At the r²SCAN level, CuSb (space group P3̄m1, no. 164) shows a volume of 22.0 Å³/atom.
According to HSEsol, BaMg₁₅Zn₁₆Te₃₂ (space group F222, no. 22) has a volume of 31.0 Å³/atom.
At the r²SCAN level, K₂Li₂TlHg₂VS₈ (space group P222, no. 16) shows a volume of 25.5 Å³/atom.
According to BEEF-vdW, Al5Ti3O13 (space group P-1) has a volume of 9.7 Å³/atom.
At the r²SCAN level, Sc₅Hf₂Cd₂B₁₂ (space group P3̄m1, no. 164) shows a volume of 11.7 Å³/atom.
At the r²SCAN level, Ag₁₂RhWO₈(PO₄)₂ (space group F23, no. 196) shows a volume of 14.4 Å³/atom.
According to HSEsol, CsKLi₄Se₂S (space group P4/nmm, no. 129) has a volume of 22.1 Å³/atom.
At the r²SCAN+rVV10 level, MgNiIn₄Al₄F₃₀ (space group P1̄, no. 2) (no spin) shows a volume of 11.9 Å³/atom.
According to HSE, UB₄O₈ (space group C2/c, no. 15) has a volume of 8.5 Å³/atom.
According to r²SCAN, ZrO2 (space group R-3) has a volume of 12.7 Å³/atom. Measurements on ZrO2 (P21/c) find a volume of 11.70 Å³/atom (diffraction).
According to r²SCANh, Y12BiTa3O28 (space group P2) has a volume of 13.3 Å³/atom.
At the r²SCAN+rVV10 level, C54 TiGe₂ shows a volume of 15.7 Å³/atom. Experimentally, it has a volume of 15.97 Å³/atom (diffraction).